Simulation summary

[HISS] hcp In (P63/mmc): volume = 26.5 Å³ per atom; vs experiment: In (I4/mmm): volume = 25.49 Å³/atom (diffraction)
[GGA-PBEsol] Ba2GeTe5 (Cm): volume = 35.8 Å³ per atom
[rSCAN] Li3Zn (P-6m2): formation energy = -0.02 eV per atom
[LDA] HfPd3 (Pm-3m): lowest optical phonon at the zone centre (negative if imaginary) = 118.6 cm⁻¹